Calculated properties

Crystal, Space group, Functional, Remark, Result, experimental value
PS₂Y₄, C2/m, r2SCAN, -, C46 0.4 GPa, -
AlCu₃Pt₆, P2₁/m, r2SCAN, -, average Bader charge of Pt -0.57 e; average Bader charge of Cu 0.40 e; average Bader charge of Al 2.23 e, -
spinel zinc thiochromite, -, r2SCAN, -, average spin moment per Cr atom including induced moments 3 μ_B, -
Ba₃InSr₁₂, P4/mmm, r2SCAN, -, average volume per atom 54.1 Å^3/atom, -
GaNiS₇Sm₃, P6₃, r2SCAN, 4f levels left out; 4f moments left out, slope of E_g versus pressure -24.8 meV/GPa; calculated band-gap deformation potential dE_g/d ln V 1.62 eV; calculated direct-gap volume deformation potential a_V 1.03 eV; d(log moment)/d(log volume) 0.10; bulk modulus 65.4 GPa, -
Mn₂O₆RaSr, P6₃/mmc, HSE06, -, calculated energy gap 3.48 eV, -
Cu₂O₄P, P1̄, r2SCAN, -, average Bader charge of Cu 0.99 e; average Bader charge of P 3.87 e; average Bader charge of O -1.46 e, -
Rb₂SSeZn, P2₁/m, r²SCAN+rVV10 shifted to the HSE06 gap, -, "RI at 589 nm (4° from the c axis) 1.90; refractive index (589 nm, nearly ⊥ bc plane) 2.12; b-axis refractive index at 589 nm 2.25", -
Ti4CuGaC2, P-6m2, r2SCAN, -, net magnetization 0.065 T; spin polarization at E_F -9 %, -
CrMg₃₀O₃₂Zn, P4/mmm, r²SCAN+U, -, m_e* 34.00 m₀, -
gamma-CoV2O6, P-1, r²SCAN+U, -, mean Bader basin volume V_Bader of Co 8.6 Å³; mean Bader basin volume V_Bader of V 6.9 Å³; mean Bader basin volume V_Bader of O 12.9 Å³, -
IrTi₂V, P4/mmm, r2SCAN, -, Fermi-level density of states g(E_F) in the presence of SOC 0.87 per eV per atom; binding energy per atom relative to free atoms (SOC included) 5.71 eV/atom, -
Ag₉Ba₃Zn₂, Immm, r2SCAN, -, real permittivity ε′ at 633 nm -9.7; ε_2 at 633 nm 12, -
Bi₃La₂Y, P3̄m1, r²SCAN+rVV10, -, average volume per atom 34.6 Å^3/atom, -
NaLiF2, R-3m, r2SCAN, -, Li–F nearest-neighbor distance 2.08 Å; Na–F nearest-neighbor distance 2.24 Å, -
Cu₂Ga₂Hf, I4/mmm, r2SCAN, -, n(Hf 5d) per atom summed over filled states 3.0; occupied Hf 5d band center relative to the Fermi level -2.13 eV; n(Cu 3d) per atom summed over filled states 9.7; occupied Cu 3d band center relative to the Fermi level -3.42 eV; n(Ga 4s) per atom summed over filled states 1.1; occupied Ga 4s band center relative to the Fermi level -7.34 eV, -
Ba₂InO₆Sc, Fm3̄m, r2SCAN, -, interband contribution to ε_2 at 0.5 eV 11; interband contribution to ε_2 at 0.75 eV 4.4; interband contribution to ε_2 at 1 eV 5.5; interband contribution to ε_2 at 1.25 eV 2.1; interband contribution to ε_2 at 1.5 eV 0.88; interband contribution to ε_2 at 2 eV 0.32, -
La₄Rh₂Ru, C2/m, r2SCAN, -, interband contribution to ε_2 at 0.5 eV 43; interband contribution to ε_2 at 0.75 eV 28; interband contribution to ε_2 at 1 eV 30; interband contribution to ε_2 at 1.25 eV 30; interband contribution to ε_2 at 1.5 eV 27; interband contribution to ε_2 at 2 eV 22, -
C₄F₆MoO₄, P1̄, r²SCAN+U+rVV10, -, bulk elastic modulus 15 GPa, -
O₁₀P₂PbV₂, P2₁/c, r²SCAN+U, -, C11 178 GPa; C12 56.0 GPa; C13 51.5 GPa; C22 93.3 GPa; C23 70.1 GPa; C33 112 GPa, -
trititanium aluminide, I4/mmm, r2SCAN, -, d(log moment)/d(log volume) 4.27; bulk modulus 109 GPa, Ti3Al (P63/mmc): bulk modulus 113 GPa
Ca₆Mg₆Sr, Immm, r2SCAN, -, real permittivity ε′ at 633 nm -9.7; ε_2 at 633 nm 4.5, -
Cr₄MnSe₈Zn, F4̄3m, HSE06, -, calculated energy gap 1.21 eV, -
NRuV₂, R3m, r2SCAN, -, V–N nearest-neighbor distance 1.98 Å; V–Ru nearest-neighbor distance 2.61 Å, -
BaF₂OSe₂SrTi₂, I4mm, r2SCAN, -, average Bader charge of Ba 1.56 e; average Bader charge of Sr 1.64 e; average Bader charge of Ti 1.39 e; average Bader charge of O -1.44 e; average Bader charge of Se -1.40 e; average Bader charge of F -0.86 e, -
HgSn2Br4, Cc, r²SCAN+rVV10, -, normalized first moment of the occupied Br 4p projected density of states about the VBM -2.78 eV, -
K2LiGeCl5, Cmc21, r²SCAN+rVV10, -, average volume per atom 26.1 Å^3/atom, -
B₂La₃LiO₈, P3̄m1, r2SCAN, -, m_h* (ab plane) 4.4 m₀; m_h* (∥ c) 1.7 m₀, -
tetragonal dichromium boride, -, r2SCAN, -, average Bader charge of Cr 0.55 e; average Bader charge of B -1.11 e, -
C₆H₆BrN₅, P2₁, r²SCAN+rVV10, -, hole effective mass along the b axis 4.8 m₀; effective mass of holes at 2° to the a-axis 12 m₀, -
Ag₆SbSn, Pmm2, r2SCAN, -, average volume per atom 19.1 Å^3/atom, -
Ni7Pt2Cu, P-1, r2SCAN, -, average Bader charge of Ni 0.15 e; average Bader charge of Pt -0.64 e; average Bader charge of Cu 0.20 e, -